Task: estimate the r2SCAN+rVV10 result for As5Se8(100) (F-43m, No. 216).
Answer: work function 4.89 eV

Task: estimate the r2SCAN result for Fe7Ni5 (Cmmm, No. 65).
Answer: net moment 1.95 μB/atom

Q: What does r2SCAN give for Cd4ZnSe5(11-20) (R3m, No. 160)?
A: The surface energy is 0.34 J/m2.

Q: What does r2SCANh give for Zn8Ge8Te8SO47 (P1, No. 1)?
A: The computed band gap is 2.62 eV.

Task: estimate the HSE06 result for YTa7O19 (P-6c2, No. 188).
Answer: computed band gap 4.83 eV

Task: estimate the HSE06 result for cubic ZrO2.
Answer: computed least direct gap 5.40 eV and computed band gap with spin-orbit coupling 5.00 eV
When it is measured, the band gap is 6.1 eV (cubic, direct). When ZrO2 (monoclinic, P21/c) is measured, the smallest direct gap is 5.3 eV (electron energy loss spectroscopy).

Q: What does HSE06 give for MgCdGe2P4 (I-4, No. 82)?
A: The computed band gap is 2.19 eV.

Q: What does r2SCAN give for V3Rh2 (I4/mmm, No. 139)?
A: The net moment is 0.00 μB/atom.

Task: estimate the r2SCAN result for LaAgAs2 (Pbcm, No. 57).
Answer: density 7.15 g/cm³, energy above competing phases -32 meV/atom, cohesive energy 4.09 eV/atom and states at Fermi level 0.09 per eV per atom

Q: What does r2SCAN+U give for NiTeO3(001) (Pnma, No. 62)?
A: The ionization energy is 5.94 eV.

Q: What does r2SCAN+rVV10 give for a Va_Sn^× center in Cs3AgSn4 (Pmmn, No. 59) (Sn-rich)?
A: The defect formation energy is 1.79 eV.

Task: estimate the HSEsol result for Mg8Cd23SnSe32 (P-42m, No. 111).
Answer: net moment 0.00 μB/atom

Q: What does r2SCAN+rVV10 give for the (0001) surface of Mg2In2Te5 (P-3m1)?
A: The ionization energy is 4.92 eV.

Q: What does a search for surface states (r2SCAN) give for Cu2BeSiTe4 (I-4, No. 82) (remark: may differ on a face or cut of like energy)?
A: The computed part of the gap that surface states fill is 0.82 eV.

Q: What does r2SCAN+U give for NaSr15Cu8O24 (C2, No. 5)?
A: The largest atomic moment is 0.53 μB and the magnetisation is 0.00 T.

Task: estimate the r2SCAN result for SrGaP (Pnma, No. 62).
Answer: bulk modulus 51 GPa